{"formula": "ZrHgSe2", "sg": "R-3m", "xc": "revM06", "calculated lowest direct bandgap [eV]": 2.090}
{"formula": "BaSrGe2O6", "sg": "Fm-3m", "xc": "SCAN", "remark": "doubtful: the gap is so narrow that the bands may be crossed or inverted", "calculated lowest direct bandgap [eV]": 0.104}
{"formula": "cubic BAs", "sg": "F-43m", "xc": "LDA", "calculated lowest direct bandgap [eV]": 3.340, "experiment": "smallest direct gap = 4.12 eV (zinc blende, 300 K, spectroscopic ellipsometry)"}
{"formula": "HP1-SiS2", "sg": "P2_1/c", "xc": "GLLB-SC", "calculated lowest direct bandgap [eV]": 5.684}
{"formula": "Ba2STe", "sg": "R3m", "xc": "HSE06", "calculated lowest direct bandgap [eV]": 3.252}
{"formula": "B4N3P", "sg": "Cm", "xc": "B1WC", "calculated lowest direct bandgap [eV]": 1.968}
{"formula": "HgO", "sg": "P3221", "case": "+1.5% biaxial strain in the (11-20) plane", "xc": "BLYP+D3(BJ)", "calculated lowest direct bandgap [eV]": 1.413}
{"formula": "MgO", "sg": "P4_2/mnm", "xc": "HSE06", "calculated lowest direct bandgap [eV]": 5.032, "experiment": "MgO (Fm-3m): band gap = 7.8 eV (direct)"}
{"formula": "Ca4AsSbO", "sg": "I4mm", "case": "-0.8% biaxial strain in the (100) plane", "xc": "v2-sregTM", "calculated lowest direct bandgap [eV]": 1.424}
{"formula": "Cs2PbF2At2", "sg": "I4/mmm", "case": "at 1.5 GPa", "xc": "r²SCAN", "calculated lowest direct bandgap [eV]": 3.157}
{"formula": "Mg2In2O5", "sg": "R3m", "case": "ε = +3% along [0001], all other strain components zero", "xc": "r²SCAN+D3(BJ)", "calculated lowest direct bandgap [eV]": 2.151}
{"formula": "MgGa2PbN4", "sg": "I-42m", "xc": "LC-ωPBE", "calculated lowest direct bandgap [eV]": 6.522}
{"formula": "PbGeSi4", "sg": "Imm2", "xc": "MN12-SX", "calculated lowest direct bandgap [eV]": 0.496}
{"formula": "GaAl2P3", "sg": "I-4m2", "case": "pressure: 0.5 GPa", "xc": "HSE06", "calculated lowest direct bandgap [eV]": 2.619}
{"formula": "LiSrAs", "sg": "P6_3/mmc", "xc": "GW (G0W0 from HSE06)", "calculated lowest direct bandgap [eV]": 2.301}
{"formula": "Zn2SeTe", "sg": "P3m1", "xc": "optB88-vdW", "calculated lowest direct bandgap [eV]": 0.407, "experiment": "ZnSe0.5Te0.5 (alloy, F-43m): band gap = 2.3 eV"}
{"formula": "Mg3ZnO4", "sg": "Pmmm", "xc": "DD-r²SCANH", "calculated lowest direct bandgap [eV]": 6.943}
{"formula": "Ag2ZrCl6", "sg": "R-3", "case": "-2% biaxial strain in the (0001) plane", "xc": "HSE06+D3(BJ)", "calculated lowest direct bandgap [eV]": 4.164, "strain energy per atom [meV atom⁻¹]": 2.685, "mean biaxial stress (tension positive) [GPa]": -0.894}
{"formula": "ZnS", "sg": "P3m1", "case": "ε_biax = +2.4% in the (0001) plane, all other strains zero", "xc": "HSE06", "calculated lowest direct bandgap [eV]": 3.147, "experiment": "unstrained ZnS (sphalerite, F-43m): band gap = 3.54 eV (298 K)"}
{"formula": "CO", "sg": "P2_13", "xc": "HSE06", "calculated lowest direct bandgap [eV]": 7.828}
{"formula": "CuAlHf2O6", "sg": "R3", "case": "pressure: 8 GPa", "xc": "r²SCAN", "calculated lowest direct bandgap [eV]": 2.167}
{"formula": "CaSc2SnO6", "sg": "R3", "case": "lattice parameters set to CaY2SnO6 values", "xc": "HSE06", "calculated lowest direct bandgap [eV]": 4.718}
{"formula": "SrCaCdS3", "sg": "C2/c", "xc": "M08-HX", "calculated lowest direct bandgap [eV]": 5.640}
{"formula": "Zr4PdPt3Ge4", "sg": "P-43m", "xc": "DD-r²SCANH", "calculated lowest direct bandgap [eV]": 1.331}